First-principles data

Within TPSS, Sr2NbTiO6 [P4/mmm] is found to have a theoretical E_gap of 0.00 eV. Sb4S3Se3 [#26] was studied in PBE+D3(BJ), where its theoretical E_g (direct) equals 0.943 eV. As measured, Sb4S3Se3 (alloy, Pnma) has a band gap of 1.33 eV (nanostructure, optical absorption). Within DFT (PBEsol), spinel CoCr2O4 is found to have a lattice parameter along the a axis of 8.305 angstrom, a density ρ of 5.263 g/cm^3, an average nearest-neighbor distance of 1.966 angstrom, a distance from cobalt to the closest atom in its first coordination shell of 1.957 angstrom and a maximum first-shell bond length around cobalt of 1.957 angstrom. In the lab, it shows a = 8.34 Å (H1_1 (spinel type), diffraction) and a density of 5.14 g/cm³ (cubic). ScAlO3 [C2/m] (-0.75% uniaxial strain along [100]) was studied in DFT (PBEsol), where its maximum first-shell bond length around oxygen equals 1.795 angstrom and its mean transverse strain ε_trans equals 0.190 %. Ga3AlAs2Bi2 [Cm] (on the lattice of Ga3AlAs2Sb2) was studied in DFT (PBEsol), where its lowest zone-center optical phonon frequency (negative if imaginary) equals 25.91 cm⁻¹. Within DFT (PBEsol), CdMnSeTe [Cm] (-1.5% uniaxial strain along [100]) is found to have a maximum site-projected spin moment of 3.936 Bohr magnetons, a strain energy per atom of 0.710 meV atom⁻¹ and a uniaxial stress (tension positive) of -0.510 GPa. Within DFT (PBEsol), BaAuInAs2 [#156] (uniaxial strain ∥ [0001]: +1.5%) is found to have a mean transverse strain ε_trans of -0.245 %. TiRhAl2 [I4/mmm] was studied in SevenNet-0 (machine-learned potential) (remark: doubtful; without LO-TO splitting), where its highest-frequency Γ mode without LO–TO splitting equals 291 cm⁻¹. Within PW91, Fe3C [#62] is found to have a theoretical E_gap of 0.00 eV. In the lab, Fe3C (Pnma) shows a band gap of 0 eV (a metal, no gap). ReSSe [#164] was studied in PBE+D3(BJ), where its atomic volume equals 17.8 Å^3/atom. ZrWN2 [P3m1] was studied in DFT (PBE), where its near-Fermi-level density of states (DOS, window half-width ≈ 0.4 eV) equals 0.369 states/eV per atom. InGaPSb [#25] (+2.4% (100) biaxial strain) was studied in DFT (PBE), where its atomic volume equals 29.1 Å^3/atom. Within EAM (force field), WMoAl10 [P312] is found to have an atomic volume of 17.0 Å^3/atom. Within hybrid DFT (HSE06), ZrPdSn [#216] (-1.5% (111) biaxial strain) is found to have a theoretical E_gap of 0.60 eV. Ba2ZrSnO6 [Fm-3m] (+2.4% shear strain between [001] and [110]) was studied in DFT (PBEsol), where its static dielectric constant κ equals 28.9. ZrCoBi [#216] (uniaxial strain ∥ [110]: -1.5%) was studied in B3LYP, where its theoretical E_g (direct) equals 2.799 eV. Within DFT-LDA, WMoSe4 [#187] (+3.6% (0001) biaxial strain) is found to have a strain energy per atom of 34.35 meV atom⁻¹ and an avg. in-plane stress (+ = tension) of 7.665 GPa. Within PBE+U, EuIn2As2 [P63/mmc] is found to have a net magnetization of 1.40 μ_B/atom. Experiment gives EuIn2As2 (P63/mmc) a saturation moment per atom of 1.4 μB (hexagonal, single crystal, in a saturating field, 5 K, SQUID magnetisation). Within DFT (PBEsol), cubic ZrOS (+0.75% (001) biaxial strain) is found to have a density ρ of 5.013 g/cm^3, an average nearest-neighbor distance of 2.244 angstrom, a distance from oxygen to the closest atom in its first coordination shell of 2.076 angstrom, a maximum first-shell bond length around oxygen of 2.082 angstrom and a strain along the (001) plane normal of -0.773 %. Experiment gives unstrained ZrOS (cubic, P213) a density of 4.87 g/cm³. Within DFT (PBEsol), HgCd3S3Te [#8] is found to have a formation energy per atom of -0.46 eV atom⁻¹. Zn4Te2SSe [Amm2] was studied in Stillinger-Weber (force field), where its atomic volume equals 24.9 Å^3/atom. Cd2AsBr [#156] was studied in DFT-LDA (remark: doubtful: it includes the strain energy of another functional's geometry), where its formation energy per atom equals -0.22 eV atom⁻¹. TiCr3O6 [#146] was studied in MACE-MPA-0 (machine-learned potential), where its second-order elastic constant C44 equals 60.92 GPa. Within PBE+D3(BJ), ScB5N6 [#155] (at a pressure of 0.5 GPa) is found to have an atomic volume of 9.3 Å^3/atom. Within HSE06@PBE, SrC2N2S2 [#15] is found to have a theoretical E_g (direct) of 5.085 eV. ZrWMo [#74] (+1% (001) biaxial strain) was studied in DFT (r2SCAN), where its near-Fermi-level density of states (DOS, window half-width ≈ 0.2 eV) equals 0.463 states/eV per atom. Within DFT (PBE), VIrS4 [#14] (at a pressure of 5 GPa) is found to have a lattice parameter along the a axis of 5.713 angstrom, a b-axis lattice constant of 5.660 angstrom, a cell length c of 5.670 angstrom, a density ρ of 6.729 g/cm^3, an average nearest-neighbor distance of 2.348 angstrom and an average of the 6 shortest interatomic distances from the Ir site of 2.367 angstrom. Within revPBE, NiO [#166] (uniaxial strain ∥ [0001]: +2.4%) is found to have a maximum site-projected spin moment of 1.341 Bohr magnetons. In the lab, unstrained NiO (NaCl type, rhombohedrally distorted, R-3m) shows an ordered moment of 1.8 μB (for Ni). Within rigid-ion Morse (force field), BaSrZr2O6 [Amm2] (+2.25% shear strain between [100] and [010]) (remark: doubtful) is found to have a strain energy per atom of 1.744 meV atom⁻¹ and a shearing stress of 1.703 GPa. SrIn2 [#191] was studied in DFT-LDA (remark: doubtful: it relaxed to a cell whose proportions differ from the given one's by over 8%), where its theoretical E_gap equals 0.00 eV. Y4Fe13B4 [#65] was studied in DFT (PBE), where its lattice parameter along the a axis equals 12.25 angstrom, its b-axis lattice constant equals 12.25 angstrom and its cell length c equals 3.962 angstrom. hexagonal diamond Si [P63/mmc] was studied in revPBE, where its theoretical E_gap equals 0.53 eV. When it is measured, the band gap is 1.2 eV (4-layer polytype, optical transmission).